DFT results

## Li7TaO6 [R3, No. 146], Li-site Si (site 3 of 3), 3.57% Si doping
MVS results
remark: doubtful: differences from other cells or methods may come from unequal k-meshes, smearings or other settings
largest spin moment on one atom: 0.637 μB

## MoRh5Ga4 [P4/mmm, No. 123]
HSE06 results
remark: doubtful: it includes the strain energy of another functional's geometry
formation energy: -0.76 eV per atom

## Zr4N4BrClI2 [Fmm2, No. 42]
MACE-MPA-0+D3(BJ) (machine-learned potential) results
formation energy: -1.73 eV per atom

## HgP2(100) slab [Pna2_1, No. 33], 14.7 Å thick layer
r2SCAN results
electron affinity: 3.50 eV

## SrNi4O8 [R-3m, No. 166], Ni-site N (site 1 of 2), 25% N doping
optB88-vdW results
density of states within about 0.4 eV of the Fermi level: 0.398 states/eV per atom
spin polarisation near the Fermi level: 34.62 %
net spin moment of the cell: 3.006 μB
largest spin moment on one atom: 1.600 μB

## Sn4S3Se4Te [Pm, No. 6], neutral vacancy on the S sublattice (site 1 of 3), pure-element reservoirs, 24-atom supercell
LDA results
formation energy: 1.47 eV

## TiPt8, (100) film, about 8 Å thick, with Ni for the outermost Pt
r2SCAN results
net magnetic moment: 0.39 μB per atom

## CrPdAs [Pnma, No. 62]
MACE-MPA-0 (machine-learned potential) results
shear modulus (Hill average): 32.88 GPa
Young's modulus (Hill average): 89.67 GPa
Poisson's ratio (Hill average): 0.364
longitudinal speed of sound in a polycrystal: 4.333 km/s
transverse speed of sound in a polycrystal: 2.006 km/s
elastic Debye temperature: 268.0 K

## rock-salt CrN [Fm-3m]
HSE06 results
remark: not the ground state
density of states within about 0.2 eV of the Fermi level: 0.098 states/eV per atom
spin polarisation near the Fermi level: 77.56 %
largest spin moment on one atom: 2.832 μB
measured: ordered moment 2.4 μB (for Cr, in the orthorhombic phase below the Néel point, by neutron diffraction)

## SrLa2SnO6 [R3, No. 146]
HSE06 results
lattice constant a: 5.959 Å
lattice constant c: 15.38 Å
density: 6.112 g/cm³
mean distance to the nearest neighbour: 2.188 Å
mean distance from La to its 6 nearest neighbours: 2.427 Å

## Cu3PSSe3 [Cm, No. 8], Se-site Te (site 1 of 2), site fraction 1/12
HSE06 results
calculated widest gap near the Fermi level: 1.386 eV
calculated gap between filled and empty levels: 1.386 eV

## Sr2Zn6Ga3(10-10) slab [P-62m, No. 189], 20.0 Å thick layer
BEEF-vdW results
remark: doubtful: it includes the strain energy of another functional's geometry
surface energy: 0.70 J/m²

## BaBiS2F(100) slab [P4/nmm, No. 129], 10.5 Å thick layer
PBEsol results
surface energy: 0.54 J/m²

## Sc2IrNi2Pt [C2/m, No. 12]
r2SCAN results
density of states within about 0.4 eV of the Fermi level: 0.838 states/eV per atom
shear modulus (Hill average): 75.00 GPa
Young's modulus (Hill average): 198.5 GPa
Poisson's ratio (Hill average): 0.324
longitudinal speed of sound in a polycrystal: 5.139 km/s
transverse speed of sound in a polycrystal: 2.625 km/s

## LiCdBO3 [P-6, No. 174], Cd-site Ga, site fraction 1/6
r2SCAN results
lattice constant a: 8.207 Å
lattice constant c: 3.313 Å
mean distance from the doped site to its 5 nearest neighbours: 1.965 Å
change in volume per atom: -0.698 %

## Pb4SnTe5(100) slab [Immm, No. 71], 6.8 Å thick layer
PBEsol results
remark: doubtful
work function: 4.31 eV

## MnAl [P4/mmm, No. 123]
HSE06 results
density of states within about 0.4 eV of the Fermi level: 0.364 states/eV per atom
spin polarisation near the Fermi level: -44.99 %
largest spin moment on one atom: 3.905 μB
measured: MnAl (τ, P4/mmm): ordered moment 1.94 μB (for Mn)

## SrCa3Sn4O12 [Pm, No. 6], Sn-site In (site 2 of 2), site fraction 1/8
TPSS results
remark: doubtful: it includes the strain energy of another functional's geometry
substitution energy: 2.82 eV

## TiV3O6 [R3m, No. 160]
r2SCAN+rVV10 results
remark: doubtful: the cells may be in different spin or electronic states, so their differences needn't come from the stated change
density of states within about 0.4 eV of the Fermi level: 0.385 states/eV per atom

## MoP2 [Cmc21], (100) surface, 7.8 Å film
HISS results
calculated band gap: 0.00 eV
measured: bulk MoP2 (orthorhombic Cmc21): band gap 0 eV (metallic, no gap)

## Au5Sn [R32], (10-10) surface, 5.9 Å film
PBEsol results
calculated band gap: 0.00 eV
measured: bulk Au5Sn (R32): band gap 0 eV (a metal, no gap)

## Sc2In3GaN6 [C2/m, No. 12], neutral vacancy on the In sublattice (site 2 of 2), 36-site supercell
r2SCAN results
mean outward shift of the defect site's first shell of neighbours: 0.145 Å

## NdCoAsO(101) slab [P4/nmm, No. 129], 3.5 Å thick layer
PBEsol results
remark: doubtful: the run may have ended in a false, metastable or unconverged electronic or spin state
spin polarisation near the Fermi level: 81.23 %

## NiCu5(11-20) slab [P-3m1, No. 164], 5.0 Å thick layer
HSE12s results
remark: doubtful
work function: 4.21 eV